DFT results

According to r2SCAN+rVV10, Ba2Bi2Te2S3 (P-4m2) has a formation energy of -1.21 eV/atom.
At the DFT (r2SCAN) level, hexagonal GdAl₃C₃ (P6₃/mmc, hexagonal) shows a formation energy of -0.38 eV/atom.
According to DFT (r2SCAN), orthorhombic CaLaNiN₂ (Cmcm, orthorhombic) (NSP calculation) has a formation energy of -0.94 eV/atom.
According to DFT (r2SCAN), KCuMn3Se4 (Cmme) has a formation energy of -0.92 eV/atom.
According to DFT (r2SCAN), orthorhombic URuGe (Pnma, orthorhombic) has a formation energy of -0.54 eV/atom.
At the DFT (r2SCAN) level, tetragonal ZrFe₂Ge₂ (I4/mmm, tetragonal) shows a formation energy of -0.35 eV/atom.
At the DFT (r2SCAN) level, orthorhombic SrNiMnN₂ (Pmmn, orthorhombic) shows a formation energy of -0.52 eV/atom.
According to DFT (r2SCAN), Cs2NaYH6 (Fm-3m) has a formation energy of -0.38 eV/atom.
At the r2SCAN+U level, NiAs-type MnO shows a formation energy of -1.86 eV/atom. Experiment gives MnO (Fm-3m) a formation enthalpy of -385.2 kJ/mol, or -1.996 eV/atom (powder, tabulated thermochemical value).
At the r2SCAN+D4 level, monoclinic ZrCl₃ (P2₁/m, monoclinic) shows a formation energy of -2.07 eV/atom. In experiments on ZrCl3 (phase not stated), the formation enthalpy is -171 kcal/mol, or -1.85 eV/atom (298 K).
At the DFT (r2SCAN) level, cubic Cr₄SiS₈ (F4̄3m, cubic) shows a formation energy of -0.93 eV/atom.
At the r2SCAN+U level, cubic Rb₂HgMnCl₆ (Fm3̄m, cubic) shows a formation energy of -1.64 eV/atom.
According to DFT (PBE), tetragonal FeB₄ (P4₂/nmc, tetragonal) has a formation energy of -0.07 eV/atom.
According to r2SCAN+U, monoclinic K₂NaNi₃O₆ (C2/m, monoclinic) has a formation energy of -1.26 eV/atom.
According to DFT (r2SCAN), Gd2Mg7Ru (P4/mmm) has a formation energy of -0.09 eV/atom.
At the DFT (r2SCAN) level, tetragonal MnPdGe (P4/nmm, tetragonal) shows a formation energy of -0.32 eV/atom.
At the DFT (r2SCAN) level, Ru2VGa (I4/mmm) shows a formation energy of -0.52 eV/atom.
According to DFT (r2SCAN), tetragonal Mn₆PtGa (P4/mmm, tetragonal) has a formation energy of -0.30 eV/atom.
According to r2SCAN+U, trigonal MnF₂ (P3̄m1, trigonal) has a formation energy of -2.90 eV/atom. In the lab, MnF2 (P42/mnm) shows a formation enthalpy of -803 kJ/mol (298 K).
According to r2SCAN+D4, orthorhombic HgC₂H₆ (Pnnm, orthorhombic) has a formation energy of -0.04 eV/atom.
According to DFT (r2SCAN), tetragonal EuCdBi₂ (I4/mmm, tetragonal) has a formation energy of -0.58 eV/atom.
According to DFT (r2SCAN), orthorhombic Ca₂Au₂ZnAs (Pmc2₁, orthorhombic) (NSP calculation) has a formation energy of -0.83 eV/atom.
According to DFT (r2SCAN), orthorhombic RbKHgBr₄ (Cmcm, orthorhombic) has a formation energy of -1.36 eV/atom.
At the r2SCAN+rVV10 level, hexagonal KZnP (P6̄m2, hexagonal) shows a formation energy of -0.57 eV/atom.
At the DFT (r2SCAN) level, cubic CuAu₃ (Pm3̄m, cubic) shows a formation energy of -0.02 eV/atom. Measurements on CuAu3 (phase not stated) find a formation enthalpy of -16.1 kJ/mol (298 K).
According to DFT (r2SCAN), tetragonal WRh₆Pt₂Zn (P4/mmm, tetragonal) has a formation energy of -0.21 eV/atom.
According to DFT (r2SCAN), monoclinic ZnCo₂S₄ (C2/m, monoclinic) has a formation energy of -0.49 eV/atom.
According to DFT (r2SCAN), MoO3 (Cmcm) has a formation energy of -2.02 eV/atom. In experiments on MoO3 (molybdite, Pnma), the formation enthalpy is -745.2 kJ/mol (298 K).
At the DFT (r2SCAN) level, orthorhombic Rb₂TcOF₄ (Cmcm, orthorhombic) shows a formation energy of -2.66 eV/atom.
At the r2SCAN+U level, monoclinic CuNiO₂ (C2, monoclinic) shows a formation energy of -0.99 eV/atom.
According to DFT (r2SCAN), cubic LaBO₃ (Pm3̄m, cubic) has a formation energy of -2.38 eV/atom.
According to r2SCAN+U+rVV10, monoclinic Fe(OH)₃·H₂O (Pc, monoclinic) has a formation energy of -1.22 eV/atom.